First-principles data

At the AM05 level, Sr<sub>2</sub>PtAuIn<sub>12</sub> (space group I4/mmm) shows an E<sub>form</sub> of -0.31 eV per atom.
According to r2SCAN+D3(BJ), CdTe (space group P-3m1) has a bulk elastic modulus of 23 GPa. In the lab, CdTe (zincblende, F-43m) shows a bulk modulus of 42 GPa (powder, high-pressure XRD).
At the r²SCAN level, tantalum(IV) carbide (space group P-62m) (-2% (10-10) biaxial strain) shows a N(E) within ~0.2 eV of E<sub>F</sub> of 0.578 states/eV per atom, a strain energy of 8.242 meV atom⁻¹ and a mean in-plane stress σ<sub>∥</sub> (positive = tensile) of -6.319 GPa.
At the r²SCAN level, Hf<sub>3</sub>TiO<sub>8</sub> (space group R-3m) (P = 4 GPa) shows an average electron effective mass of 2.68 mₑ.
According to WC, La<sub>4</sub>Sc<sub>4</sub>Ge<sub>4</sub>CN (space group Cmmm) (under uniaxial strain of +2.4% in the [100] direction) has a N(E) within ~0.4 eV of E<sub>F</sub> of 0.517 states/eV per atom.
At the DD-PBE0 level, Pb<sub>3</sub>O<sub>2</sub>Br<sub>2</sub> (space group C2/m) shows a computed electronic band gap of 2.25 eV.
According to r²SCAN, HfZr<sub>2</sub>Ru<sub>4</sub>Ge<sub>4</sub> (space group Immm) has a bulk elastic modulus of 191 GPa.
According to PBEsol, elemental bismuth-IV (space group Cmce) (under uniaxial strain of -2% in the [010] direction) has a N(E) within ~0.2 eV of E<sub>F</sub> of 0.553 states/eV per atom and an applied uniaxial stress (σ > 0 for tension) of -0.996 GPa.
According to r²SCAN, Mg<sub>3</sub>Y<sub>4</sub>Fe<sub>2</sub> (space group P2/m) has a lattice parameter a of 7.561 angstrom, a lattice constant b of 3.780 angstrom, a cell parameter along the c axis of 8.273 angstrom, a calculated density of 4.026 g/cm3, a mean NN distance of 2.805 angstrom and a β angle of the conventional unit cell of 109.5 degrees.
According to r²SCAN, CdGeCl6 (space group R-3) (on the lattice of CdSnCl6) has an elastic stiffness coefficient c<sub>33</sub> of 50.00 GPa, an elastic stiffness coefficient c<sub>44</sub> of 13.35 GPa, a polycrystalline Poisson's ratio ν (Hill average) of 0.216, a longitudinal sound velocity v<sub>l</sub> (polycrystalline) of 3.264 km s⁻¹, a polycrystalline transverse sound velocity of 1.964 km s⁻¹ and a Debye temperature derived from elastic moduli of 221.1 K.
According to PET-OMat-S (machine-learned potential), Fe<sub>2</sub>Ni<sub>7</sub> (space group P-62m) (-1.2% (10-10) biaxial strain) has a strain energy of 3.596 meV atom⁻¹ and a mean in-plane stress σ<sub>∥</sub> (positive = tensile) of -4.439 GPa.
At the SOGGA level, LaIn<sub>2</sub>BiSe<sub>4</sub> (space group P2/m) (remark: without LO-TO splitting) shows an ω<sub>max</sub>(Γ) of 157 cm-1.
At the HSE06+D3(BJ) level, VSb3S8 (space group R-3m) shows a maximum site-projected spin moment of 2.018 μB.
According to SevenNet-l3i5 (machine-learned potential), copper(II) metavanadate (space group P-1) (remark: doubtful: the cell's symmetry or starting geometry may have kept it from a lower structure) has an average volume per atom of 13.5 Å^3/atom.
According to LDA, CdCl2-type cobalt dichloride has a maximum site-projected spin moment of 2.378 μB. In the lab, it shows an ordered moment of 3.1 μB (rhombohedral, for Co, neutron diffraction).
At the SCAN+rVV10 level, KSmS2 (space group R-3m) shows a maximum site-projected spin moment of 5.017 μB.
According to TPSS, chalcopyrite cadmium tin diarsenide (remark: doubtful: it includes the strain energy of another functional's geometry) has an E<sub>form</sub> of -0.10 eV per atom. In the lab, CdSnAs2 (I-42d) shows a formation enthalpy of -60.7 kJ/mol.
According to optPBE-vdW, CaMnO2 (space group P4/mmm) (spins up-up-down-down) has a N(E) within ~0.4 eV of E<sub>F</sub> of 0.248 states/eV per atom, a maximum site-projected spin moment of 3.163 μB and an energy relative to the solution from a ferromagnetic initial guess of -24.66 meV per Mn atom.
At the HSE06 level, CrRh2Te4 (space group C2/m) shows a maximum site-projected spin moment of 3.611 μB.
At the HSE06 level, V<sub>6</sub>C<sub>3</sub>O (space group R3) (remark: doubtful: it includes the strain energy of another functional's geometry) shows an E<sub>form</sub> of -0.87 eV per atom.
At the PET-OMat-S (machine-learned potential) level, PbCdTeSe (space group P4/mmm) shows a bulk elastic modulus of 42 GPa.
According to SevenNet-0 (machine-learned potential), LaZn3O4 (space group Pm-3n) has a bulk elastic modulus of 130 GPa.
According to r²SCAN, PtPd<sub>3</sub>Ni<sub>4</sub> (space group I4/mmm) (remark: doubtful: the result may have an error that comes from the set-up or the analysis) has a lowest optical phonon frequency at Γ (imaginary shown as negative) of -218.8 cm-1.
At the LDA level, chromium thiochloride (space group P3m1) (P = 2 GPa) shows an average volume per atom of 17.1 Å^3/atom.